DFT results

## LiMgPO4 in Pnma, No. 62
PBE+D3 results
formation energy: -2.6 eV/atom

## Pb7Bi4Se13 in C2/m, No. 12, r2SCAN+rVV10 optimized structure
G₀W₀@r2SCAN, plus r2SCAN's shift by spin-orbit coupling results
theoretical band gap: 0.4 eV
lab value: optical gap 0.23 eV (at an unstated temperature, by diffuse reflectance)

## pyrite-type NiS2 in Pa-3
r2SCANh results
formation energy: -0.6 eV/atom
lab value: formation enthalpy -130 kJ/mol

## WOCl4 in I4, No. 79
PBE+U results
formation energy: -1.3 eV/atom
lab value: formation enthalpy -671.11 kJ/mol (single crystal, 298.15 K, solution calorimetry)

## Ag5IO6 in R-3c, on the r2SCAN structure
B3LYP results
theoretical band gap: 1.5 eV
lab value: band gap 1.4 eV (optical)

## CaZn2 in Imma, No. 74
MS2 results
bulk modulus: 51 GPa

## Ni3Sn4 in C2/m, No. 12
AM05 results
lattice constant a: 12.079 Å
lattice constant b: 4.036 Å
lattice constant c: 5.184 Å
cell angle β: 105.49 degrees
lab value: a = 12.214, b = 4.06, c = 5.219 Å (diffraction, on the paper's own axes)

## hexagonal close-packed Re
PBEsol results
volume: 15 Å³/atom
lab value: volume 14.71 Å³/atom (diffraction)

## tetragonal TiBe12
revTPSS results
elastic constant C33: 309 GPa
elastic constant C44: 132 GPa
elastic constant C66: 119 GPa

## C14 TiMn2
PBE0 results
spin moment of Ti: 1.04 μB
spin moment of Mn: 3.98 μB

## Cu2ZnGeSe4 in I-4
HSE06 results
formation energy: -0.5 eV/atom

## LaOs2 in P6_3/mmc, No. 194
rev-vdW-DF2 results
formation energy: -0.1 eV/atom

## rock-salt SrO in Fm-3m
BEEF-vdW results
remark: without LO-TO splitting
highest zone-center phonon: 194 cm-1
lab value: highest zone-centre phonon 224 cm⁻¹

## Fe2BP3O12 in P63/m
r2SCAN results
lattice constant a: 8.026 Å
lattice constant c: 7.427 Å
lab value: a = 8.035, c = 7.416 Å (293 K, diffraction)

## θ-Fe4Al13 in C2/m
rev-vdW-DF2 results
spin moment of Fe: 0.00 μB

## cadmoindite (CdIn2S4)
vdW-DF2 results
formation energy: -0.6 eV/atom